Calculated properties

Task: estimate the PBEsol result for β-FeB(010) (t_film = 8.8 Å).
Answer: density of states within about 0.2 eV of the Fermi level 0.891 states/eV per atom, spin polarisation near the Fermi level -54.70 % and largest spin moment on one atom 1.634 μB

Q: What does PET-MAD-S 1.6 (machine-learned potential) give for monoclinic Ti5C2N3 (C2/m, no. 12) (remark: without LO-TO splitting)?
A: The highest zone-center phonon frequency is 623 cm⁻¹.

Q: What does PBE+D3(BJ) give for trigonal VMo3S6Te2 (P3m1, no. 156)?
A: The density of states within about 0.4 eV of the Fermi level is 0.237 states/eV per atom, the spin polarisation near the Fermi level is -17.84 % and the largest spin moment on one atom is 0.709 μB.

Q: What does AM05 give for substitutional La on the Th site (La_Th) in tetragonal ThSi2 (I41/amd, no. 141) (doped with 25% lanthanum)?
A: The density of states within about 0.4 eV of the Fermi level is 0.646 states/eV per atom.

Task: estimate the r2SCAN+rVV10 result for orthorhombic Ta2CrTiO8 (Imm2, no. 44).
Answer: net magnetic moment 0.33 μB per atom

Task: estimate the PBE0@PBE result for a neutral vacancy on the S sublattice (V_S) in trigonal ordered InSe0.75S0.25 (P3m1, no. 156) (cell size N_atoms = 32).
Answer: computed widest gap near the Fermi level 1.338 eV and computed gap between filled and empty levels 1.338 eV

Task: estimate the PBE result for orthorhombic Ga2S2Se(100) (Imm2, no. 44) (t_film = 3.7 Å).
Answer: ionization potential 6.08 eV

Q: What does PBE give for orthorhombic WGeSi(010) (Cmcm, no. 63) (t_film = 16.1 Å)?
A: The surface energy is 1.84 J/m².

Task: estimate the PBEsol+U result for GdCo5 (P6/mmm) (remark: not the ground state).
Answer: computed band gap 0.00 eV

Q: What does PBEsol give for substitutional S on the N site (S_N) in cubic ScN (1 out of 16)?
A: The lattice constant a is 4.517 Å, the mean distance from the doped site to its 6 nearest neighbours is 2.402 Å and the change in volume per atom is 3.095 %.

Task: estimate the PBE+D3 result for the (0001) surface of 4H-Cu (P63/mmc) (10.5 Å film).
Answer: computed band gap 0.00 eV
In the lab, bulk Cu (Fm-3m) shows a band gap of 0 eV (a metal, no gap).

Q: What does PBEsol give for monoclinic ordered Hf0.5Zr0.5O2 (P21/m, no. 11)?
A: The lattice constant a is 5.153 Å, the lattice constant b is 3.574 Å, the lattice constant c is 7.146 Å, the density is 8.422 g/cm³, the mean distance to the nearest neighbour is 2.070 Å and the β of the conventional cell is 90.01 °.

Q: What does PBEsol give for orthorhombic ordered PtGe0.5Si0.5(100) (Pmn21, no. 31) (t_film = 3.6 Å) (remark: doubtful)?
A: The density of states within about 0.2 eV of the Fermi level is 0.471 states/eV per atom.

Task: estimate the r2SCAN result for a neutral S interstitial in lautite (CuAsS) (Pnma) (24-atom cell).
Answer: density of states within about 0.4 eV of the Fermi level 0.062 states/eV per atom

Task: estimate the SevenNet-0+D3(BJ) (machine-learned potential) result for the (001) surface of ZrOS (P213) (11.4 Å film).
Answer: surface energy 1.66 J/m²

Q: What does LDA give for tetragonal IrBa2O4 (I4/mmm, no. 139)?
A: The lattice constant a is 3.962 Å, the lattice constant c is 13.07 Å, the density is 8.597 g/cm³, the mean distance to the nearest neighbour is 2.172 Å and the shortest distance between two atoms is 1.981 Å.
In experiments on IrBa2O4 (I4/mmm), a = 4.03, c = 13.333 Å (K2NiF4-type layered perovskite, tetragonal).

Task: estimate the PBEsol result for a neutral vacancy on the Y sublattice (V_Y) in trigonal InScYN3 (P3m1, no. 156) (cell size N_atoms = 24) (remark: doubtful).
Answer: net spin moment of the cell 0.190 μB and largest spin moment on one atom 0.046 μB

Task: estimate the r2SCAN result for trigonal HgTe(10-10) (P3221, no. 154) (t_film = 9.6 Å).
Answer: computed band gap 0.89 eV
In the lab, bulk HgTe (zincblende, F-43m) shows a band gap of 0.0 eV (298 K, zero-gap, direct).

Task: estimate the r2SCAN result for substitutional Ta on the Hf site (Ta_Hf) (site 1 of 2) in tetragonal Sn2Hf3Ca3C2 (P-4m2, no. 115) (doped with 16.7% tantalum) (remark: doubtful).
Answer: mean distance from the doped site to its 2 nearest neighbours 2.404 Å

Q: What does PBEsol give for ZrGeSb (P4/nmm)?
A: The lattice constant a is 3.787 Å, the lattice constant c is 8.608 Å, the density is 7.683 g/cm³, the mean distance to the nearest neighbour is 2.826 Å and the shortest distance between two atoms is 2.678 Å.

Q: What does LDA give for C substituting for N (site 1 of 3) in Ga5AlN6 (P31m) (5.56% C) (remark: doubtful: the moment doesn't fit the electron count, so bands are partly filled on this k-mesh)?
A: The net spin moment of the cell is 0.792 μB and the largest spin moment on one atom is 0.105 μB.

Task: estimate the LDA result for the (11-20) surface of CuPt-ordered InGaSb2 (R3m) (8.9 Å film).
Answer: ionization potential 4.76 eV

Task: estimate the HSE06@PBE result for hexagonal Y2OTe2 (P-6m2, no. 187).
Answer: computed band gap 1.23 eV

Q: What does PBEsol give for the (110) surface of half-Heusler MgCuBi (F-43m) (4.5 Å film) (remark: doubtful)?
A: The density of states within about 0.2 eV of the Fermi level is 0.167 states/eV per atom.